Simulation summary

formula; symmetry; case; method; remark; result; expt.
monoclinic LiNb7O12; #14; V_O (q = 0), oxygen-rich environment; r2SCAN; -; ΔE_f 3.76 eV; -
orthorhombic HgSnSCl2; #63; -; HSE06; -; "calculated minimum direct band gap 2.73 eV; calculated band gap including spin-orbit coupling 2.52 eV"; -
triclinic RbGaH3; #2; -; r2SCAN; -; r2SCAN-calculated ε_inf 3.02; -
FeNi4Pt4Au2; R-3m; -; r2SCAN; -; calculated E_gap 0.00 eV; -
triclinic HoPSe4; #2; -; HSE06; 4f levels left out; calculated E_gap 1.97 eV; -
tetragonal ZrTiGe; #129; (001) surface plane; RPBE; -; C adsorption energy (RPBE) 2.40 eV; -
monoclinic ordered Cs3Ga0.5Al1.5AsSe3; #4; -; r2SCAN+rVV10; -; "shear modulus of elasticity 11 GPa; elastic modulus (E) 28 GPa"; -
monoclinic Sr2SiO4; -; -; r2SCAN; -; net spin moment 0.00 Bohr magnetons per atom; -
Al31Sn16BiTe16; P2; -; HSEsol; -; "calculated band gap including spin-orbit coupling 1.09 eV; D_calc 4.34 g cm⁻³; energy above the convex hull of competing phases 88 meV/atom"; -
Ta9W12SnBi; P4/nmm; -; r2SCAN; -; "elongation of the Wulff shape 1; degree of flatness of the equilibrium particle shape 11.43; area fraction of the dominant facet family in the Wulff shape 86 %; Wulff-shape surface energy Σγ_hkl A_hkl/ΣA_hkl 0.58 J/m2; sphericity of the Wulff shape 0.41"; -
La2Pd6Si; Fm-3m; -; r2SCAN; -; volume per atom 18.9 Å3/atom; -
β-GaS; #194; (0001) surface plane; r2SCAN; -; ionization potential (IP) 6.23 eV; GaS (P63/mmc): ionisation energy 6.5 eV (ultraviolet photoemission in ultrahigh vacuum)